DFT results

Ta₄CoP in P4/mcc, point defect V_Co⁰, 24-atom host supercell, chemical potentials taken from the elemental phases | MACE-MPA-0 (machine-learned potential) | formation energy 2.53 eV
TiTaSe₄ in P1̄ | r2SCAN+rVV10 | density of states within about 0.4 eV of the Fermi level 0.463 states/eV per atom
ordered SnS₁.₆Se₀.₄ in C2/m, 2D sheet, 1 ML | rVV10 | hole mass (harmonic mean over directions) 0.426 m_e
TaTe₂ in P6̄m2, 2D sheet, 1 ML | LDA | calculated band gap 0.00 eV; vs experiment: bulk TaTe2 (C2/m): band gap 0 eV (metallic, no gap)